Calculated properties

crystal, space group, system, experiment, theory, remark, result
ordered Sc2Se1.5Te1.5, C2, +1.2% shear strain between [010] and [001], -, WC, -, calculated E_gap 0.65 eV
WTe2, -, atomically thin sheet, -, DFT (PBEsol), -, length of lattice vector a 3.496 Å; avg. NN distance r_NN 2.713 Å; geometric thickness (center to center of the outermost atoms) 3.626 Å; distance from tungsten to the closest atom in its first coordination shell 2.713 Å; largest W–ligand distance in the first coordination shell 2.713 Å
Au2PbPSb, Amm2, "+4.5% biaxial strain in the (001) plane, other dimensions held", -, SevenNet-l3i5 (machine-learned potential), -, strain energy 22.05 meV per atom; ⟨σ_∥⟩ (tension positive) 2.446 GPa
α-Sn, Fd-3m, -, "C11 69.1 GPa (α (diamond cubic)), C12 29.3 GPa (gray tin), C44 36.2 GPa (gray tin, 300 K); Sn (tetragonal, I41/amd): shear modulus 20.38 GPa (polycrystal); Sn (β, I41/amd): Young's modulus 50 GPa (298 K)", DFT-LDA, -, electronic density of states near the Fermi level (within about 0.2 eV) 0.029 states/eV per atom; Hill-averaged shear modulus G_H 27.81 GPa; Young's modulus (Voigt–Reuss–Hill average) 69.35 GPa; C11 72.33 GPa; C12 32.37 GPa; C44 34.71 GPa
Ta3MoO6, R3, -0.5% uniaxial strain along [0001], -, DFT (PBEsol), -, electronic density of states near the Fermi level (within about 0.2 eV) 0.537 states/eV per atom; strain energy 0.337 meV per atom; tension-positive uniaxial stress -1.660 GPa
Ba2CaSn3O9, P4/mmm, -, -, MACE-MPA-0 (machine-learned potential), -, Hill-averaged shear modulus G_H 80.83 GPa; Young's modulus (Voigt–Reuss–Hill average) 203.2 GPa; C11 257.8 GPa; C12 84.32 GPa; C13 76.99 GPa; C33 260.2 GPa
BaPd2PAs, P4/mmm, +1% biaxial strain in the (001) plane, -, DFT-LDA, doubtful, electronic density of states near the Fermi level (within about 0.2 eV) 0.394 states/eV per atom
ordered GaSe0.5S0.5, -, atomically thin sheet, -, DFT (PBE), -, calculated E_gap 1.78 eV
Sc5InN6, P2/m, -, -, PET-MAD-S 1.6 (machine-learned potential), without LO-TO splitting, highest phonon wavenumber at q = 0 (without LO–TO splitting) 655 1/cm
zincblende GaSb, -, on the lattice of AlSb, "unstrained GaSb (zinc blende, F-43m): band gap 0.73 eV (300 K, direct)", HSE06 hybrid DFT, -, calculated lowest direct bandgap 0.252 eV
RuCo5, C2/m, -1% biaxial strain in the (100) plane, -, DFT (PBEsol), -, atomic volume 10.8 A^3/atom
Hf2VTiO8, P-4m2, -, -, DFT (PBEsol), -, net magnetization 0.08 μB per atom
Sr2ZnN2, I4/mmm, -, -, HSE06@PBE, -, calculated lowest direct bandgap 1.748 eV
Zn3SeTe2, C222, -, -, vdW-DF-C09, -, m_e* 0.09 m₀
MoP, P-6m2, +1.2% biaxial strain in the (0001) plane, -, DFT (PBEsol), -, ε_⊥ (normal to the (0001) plane) -0.738 %
Ti, Im-3m, -, "volume 17.68 Å³/atom (298 K, diffraction)", DFT (PBE), -, atomic volume 17.2 A^3/atom
IrSi, Pm-3m, -, -, DFT (PBE), without LO-TO splitting, highest phonon wavenumber at q = 0 (without LO–TO splitting) 173 1/cm
ordered In0.25Al0.75P0.5As0.5, R3m, -0.75% biaxial strain in the (0001) plane, -, DFT (PBEsol), -, atomic volume 22.6 A^3/atom
AgGaO2, R3m, -, -, rev-vdW-DF2, -, avg. Fermi velocity v_F 1.293 10⁵ m/s
ordered Ta0.5Nb0.5Mo, Cmm2, -, -, DFT (PBEsol), -, calculated E_gap 0.00 eV
Mg6CdSn, P4/mmm, -, -, DFT-LDA, doubtful: the cell isn't fully relaxed, formation energy per atom -0.09 eV per atom
L10 MnGa, P4/mmm, -, -, LAK, -, electronic density of states near the Fermi level (within about 0.2 eV) 0.508 states/eV per atom; avg. Fermi velocity v_F 5.284 10⁵ m/s; spin polarisation near the Fermi level -14.58 %; highest spin magnetic moment among all atomic sites 3.007 μ_B
rutile SnO2, P4_2/mnm, -, "band gap 3.6 eV (300 K, optical)", PBE0@PBE, -, calculated lowest direct bandgap 3.051 eV
Na2HgSiO4, C222_1, -, -, LAK, doubtful: it includes the strain energy of another functional's geometry, formation energy per atom -1.99 eV per atom